## SnNb12Sb3 in Pmmm
r2SCAN results
G: 76.1 GPa
modulus of elasticity: 200 GPa
ν: 0.31
ρ_calc: 8.98 g/cm3
bulk modulus of elasticity: 179 GPa
universal anisotropy: 0.27

## Co2CaGeP in I4mm
r2SCAN results
G: 75.3 GPa
modulus of elasticity: 181 GPa
ν: 0.20
ρ_calc: 5.79 g/cm3
bulk modulus of elasticity: 98.4 GPa
universal anisotropy: 0.41

## Al4NiBa in Pmma
r2SCAN results
G: 43.5 GPa
modulus of elasticity: 104 GPa
ν: 0.19
ρ_calc: 4.05 g/cm3
bulk modulus of elasticity: 53.6 GPa
universal anisotropy: 0.69

## Sr4Ca3Pd2 in C2/m
r2SCAN results
G: 9.8 GPa
modulus of elasticity: 25.3 GPa
ν: 0.29
ρ_calc: 3.29 g/cm3
bulk modulus of elasticity: 20.1 GPa
universal anisotropy: 0.57

## bcc tantalum
r2SCAN results
G: 66.4 GPa
modulus of elasticity: 180 GPa
ν: 0.35
ρ_calc: 16.6 g/cm3
bulk modulus of elasticity: 204 GPa
universal anisotropy: 0.16
expt.: shear modulus 69 GPa (0 K), Young's modulus 186 GPa (body-centered cubic, 298 K), Poisson's ratio 0.35 (annealed), density 16.6 g/cm³ (cubic), bulk modulus 200 GPa (298 K, isothermal)

## Hf2NiPd3Al2 in P3m1
r2SCAN results
G: 60.1 GPa
modulus of elasticity: 161 GPa
ν: 0.34
ρ_calc: 10.1 g/cm3
bulk modulus of elasticity: 166 GPa
universal anisotropy: 0.13

## Bi5SrO9 in P1
r²SCAN+rVV10 results
G: 22.3 GPa
modulus of elasticity: 59.0 GPa
ν: 0.32
ρ_calc: 8.27 g/cm3
bulk modulus of elasticity: 52.5 GPa
universal anisotropy: 1.8

## PdNdP in P63/mmc
r2SCAN results
G: 51.7 GPa
modulus of elasticity: 135 GPa
ν: 0.31
ρ_calc: 7.72 g/cm3
bulk modulus of elasticity: 114 GPa
universal anisotropy: 0.14

## C20H24Mo2N2O8 in P-1
r²SCAN+rVV10 results
G: 6.9 GPa
modulus of elasticity: 17.8 GPa
ν: 0.28
ρ_calc: 1.90 g/cm3
bulk modulus of elasticity: 12.1 GPa
universal anisotropy: 5.4

## Rb3CuSe2 in R-3c
r²SCAN+rVV10 results
G: 5.7 GPa
modulus of elasticity: 15.6 GPa
ν: 0.36
ρ_calc: 3.56 g/cm3
bulk modulus of elasticity: 18.6 GPa
universal anisotropy: 0.38

## zirconium triselenide in P21/m
r²SCAN+rVV10 results
G: 22.5 GPa
modulus of elasticity: 56.4 GPa
ν: 0.25
ρ_calc: 5.66 g/cm3
bulk modulus of elasticity: 34.2 GPa
universal anisotropy: 2.3

## Ga2Rh4NiY in P4/mmm
r2SCAN results
G: 69.7 GPa
modulus of elasticity: 185 GPa
ν: 0.33
ρ_calc: 9.89 g/cm3
bulk modulus of elasticity: 180 GPa
universal anisotropy: 0.09

## ZnMg2SeS2 in Cmc21
r2SCAN results
G: 22.9 GPa
modulus of elasticity: 61.0 GPa
ν: 0.33
ρ_calc: 3.13 g/cm3
bulk modulus of elasticity: 61.3 GPa
universal anisotropy: 0.12

## Ba2InSbTe5 in Cmc21
r²SCAN+rVV10 results
G: 17.6 GPa
modulus of elasticity: 45.0 GPa
ν: 0.28
ρ_calc: 5.84 g/cm3
bulk modulus of elasticity: 32.9 GPa
universal anisotropy: 0.54
expt.: Ba2InSbTe5 (orthorhombic): density 6 g/cm³ (153 K, calculated from X-ray cell)

## In2RhBa in Cmcm
r2SCAN results
G: 24.3 GPa
modulus of elasticity: 62.3 GPa
ν: 0.28
ρ_calc: 7.46 g/cm3
bulk modulus of elasticity: 41.7 GPa
universal anisotropy: 1.7

## BaMoO4 in I41/amd
r2SCAN results
G: 13.1 GPa
modulus of elasticity: 36.6 GPa
ν: 0.39
ρ_calc: 4.30 g/cm3
bulk modulus of elasticity: 54.9 GPa
universal anisotropy: 29
expt.: BaMoO4 (scheelite, I41/a): density 4.975 g/cm³, bulk modulus 56 GPa (high-pressure synchrotron powder X-ray diffraction)